Lu2Si2O7 (C2/m) was studied in revTPSS, where its calculated Eg^dir equals 4.927 eV. As measured, it has an optical gap of 7.15 eV (10 K, exciton peak in synchrotron VUV luminescence excitation).
Within PBEsol, In4P3As (No. 160) (+3.38% shear, axes [1-100] and [0001]) is found to have a calculated Eg^dir of 0.158 eV.
Within GLLB-SC, WMoSe2Te2 (P3m1) (-0.8% uniaxial strain along [1-100]) is found to have a calculated Eg^dir of 1.391 eV.
Within HSE06@PBE, GeSi2N4 (No. 9) (ε_biax = +1% in the (010) plane) is found to have a calculated Eg^dir of 4.542 eV.
A 2D form of In3GaTe4 (+3% in-plane biaxial strain) was studied in HSE06, where its calculated Eg^dir equals 1.486 eV.
Within HSE06, AgVO3 (No. 227) (lattice parameters set to AgSbO3 values) is found to have a calculated Eg^dir of 2.099 eV.
Within HSE06, K2TaNbO6 (No. 38) is found to have a calculated Eg^dir of 3.209 eV.
InAl2P3 (No. 25) (ε_biax = -1.2% in the (010) plane) was studied in HSE06@PBE, where its calculated Eg^dir equals 2.129 eV.
Within HSE06@PBE, InGaO3 (No. 148) (ε_biax = -0.5% in the (0001) plane) is found to have a calculated Eg^dir of 3.507 eV. In the lab, unstrained InGaO3 (β-Ga2O3 type, C2/m) shows a band gap of 3.3 eV (approximate).
anti-Ruddlesden–Popper Ba4As2O was studied in PBEsol+D3, where its calculated Eg^dir equals 0.736 eV.
cubic perovskite LaAlO3 (ε_biax = +2.4% in the (111) plane) was studied in HSE06@PBE, where its calculated Eg^dir equals 5.123 eV. In the lab, unstrained LaAlO3 (R-3c) shows a band gap of 5.6 eV (single crystal, optical measurement).
WMoSeSTe2 (No. 156) was studied in HSE06, where its calculated Eg^dir equals 1.308 eV.
Within r2SCAN, Pb3SnS2Te2 (No. 123) (remark: doubtful: the gap is so narrow that the bands may be crossed or inverted) is found to have a calculated Eg^dir of 0.018 eV.
2H-WTe2 was studied in r2SCAN+rVV10, where its calculated Eg^dir equals 1.108 eV.
Within PBEsol, CaSnO3 (R-3) (-0.5% uniaxial strain along [0001]) is found to have a calculated Eg^dir of 3.334 eV.
LiBa2ReO6 (No. 225) (lattice parameters set to LiSr2ReO6 values) was studied in HSE06@PBE, where its calculated Eg^dir equals 3.683 eV.